{"formula": "tetragonal TiNiAl₂", "sg": "P4/mmm, #123", "xc": "vdW-DF2", "average DOS within approximately ±0.4 eV of the Fermi level [states/eV per atom]": 0.567}
{"formula": "tetragonal Cu₂PS₄(100) surface", "sg": "I4̄2m, #121", "case": "13.3 Å thin film", "xc": "HSE06", "workfunction [eV]": 6.4}
{"formula": "trigonal La₃In₂Ga(101̄0) surface", "sg": "P3̄m1, #164", "case": "9.4 Å thin film", "xc": "PBEsol", "average DOS within approximately ±0.2 eV of the Fermi level [states/eV per atom]": 0.704}
{"formula": "Nb4Rh", "sg": "R-3m", "case": "(0001) surface, 13.8 Å film", "xc": "r²SCAN", "surface energy σ [J m-2]": 3.3}
{"formula": "tetragonal cadmium(II) oxide", "sg": "I4/m, #87", "case": "neutral O vacancy defect (Vac(O)), 24 atoms/cell", "xc": "HSE06", "computed maximum bandgap in the neighbourhood of the Fermi energy [eV]": 1.863, "computed E_LUMO − E_HOMO [eV]": 1.863, "experiment": "undoped CdO (phase not stated): band gap 0.84 eV (100 K, indirect, thermoreflectance)"}
{"formula": "Ta2MoCo9", "sg": "P-3m1", "case": "(0001) surface, 6.2 Å film", "xc": "PBEsol", "magnetic moment [Bohr magnetons per atom]": 0.5}
{"formula": "CaRhSi", "sg": "P4/nmm", "case": "As substituting for Si, 1 in 8", "xc": "r2SCAN+rVV10", "average DOS within approximately ±0.4 eV of the Fermi level [states/eV per atom]": 0.479}
{"formula": "Ti4Ni2O", "sg": "Fd-3m", "case": "S substituting for O, 1 in 4", "xc": "HSE06", "average DOS within approximately ±0.4 eV of the Fermi level [states/eV per atom]": 0.416, "spin polarisation near the Fermi level [%]": 21.96, "net spin magnetization integrated over the cell [μB]": 14.04, "largest local magnetic moment (spin contribution) [μB]": 0.637}
{"formula": "SrAu2ZnGa", "sg": "I-4m2", "case": "(100) surface, 12.9 Å film", "xc": "TASK", "workfunction [eV]": 3.2}
{"formula": "rhombohedral BaRh₂In", "sg": "R3̄m, #166", "xc": "PBEsol+DMFT", "max. long-lived d moment (PM state) [μB]": 0.109, "maximum short-time (τ = 0) d-shell moment [μB]": 1.134, "QP mass enhancement": 1.208}
{"formula": "SbP", "sg": "P-1", "xc": "LDA", "average DOS within approximately ±0.4 eV of the Fermi level [states/eV per atom]": 0.250}
{"formula": "orthorhombic IrNi₅", "sg": "Amm2, #38", "xc": "PBEsol", "remark": "without LO-TO splitting", "highest-frequency Γ mode without LO–TO splitting [1/cm]": 284}
{"formula": "tetragonal WRh₃Al₂", "sg": "P4/mmm, #123", "xc": "HSE06", "remark": "doubtful: it includes the strain energy of another functional's geometry", "ΔHf [eV/atom]": -0.9}
{"formula": "SrIn₂Bi", "case": "film with its surfaces parallel to the (100) planes, thickness t ≈ 10 Å (ordered-cell indices), Tl substitution at the outermost In sites", "xc": "HSE06", "computed band gap [eV]": 0.0}
{"formula": "orthorhombic CsCu₅Se₃(100) surface", "sg": "Pmma, #51", "case": "14.9 Å thin film", "xc": "HSE06", "computed Eg (direct) [eV]": 0.797, "experiment": "bulk CsCu5Se3 (Pmma): band gap 1.4 eV (optical absorption)"}
{"formula": "hexagonal WRuB₄", "sg": "P6̄m2, #187", "xc": "PET-MAD-S 1.6 (machine-learned potential)", "cell volume per atom [Å3/atom]": 9}
{"formula": "monoclinic TaWMo₂N₄", "sg": "C2, #5", "case": "neutral native N interstitial (Nᵢ), supercell size: 24 atoms, reference: pure elements", "xc": "MACE-MPA-0 (machine-learned potential)", "defect formation enthalpy ΔHf [eV]": 3.2}
{"formula": "Au8Sn", "sg": "I4/mmm", "xc": "r²SCAN", "cell volume per atom [Å3/atom]": 18}
{"formula": "monoclinic Ga₃Al₅N₇As", "sg": "Cm, #8", "case": "Mg substitutional on Ga (Mg(Ga)) (site 1 of 3), substituted fraction x = 1/6", "xc": "PBEsol", "average DOS within approximately ±0.4 eV of the Fermi level [states/eV per atom]": 0.026}
{"formula": "hexagonal Pd₆Cu₂Ge", "sg": "P6̄2m, #189", "xc": "MACE-MPA-0 (machine-learned potential)", "cell volume per atom [Å3/atom]": 15}
{"formula": "Pt2SeS", "sg": "P4/mmm", "xc": "BEEF-vdW", "S-wave velocity of the polycrystalline material [km/s]": 1.632, "Debye temperature from elastic constants [K]": 210.3}
{"formula": "cubic PtNiAl₂(110) surface", "sg": "Fm3̄m, #225", "case": "10.5 Å thin film", "xc": "r²SCAN", "computed band gap [eV]": 0.0}
{"formula": "trigonal CsKNa₂Te₂", "sg": "P3̄m1, #164", "xc": "PBEsol", "Debye temperature from elastic constants [K]": 171.3}
{"formula": "triclinic Nb₂W₂S₇Se", "sg": "P1, #1", "case": "Te substitutional on S (Te(S)) (site 6 of 7), substituted fraction x = 1/28", "xc": "r2SCAN+D3(BJ)", "lattice constant a [Å]": 3.281, "unit cell dimension b [Å]": 5.691, "unit-cell parameter c [Å]": 12.83, "average distance from the impurity site to the 3 nearest atoms [Å]": 2.744, "ΔV_atom/V_atom [%]": 1.584}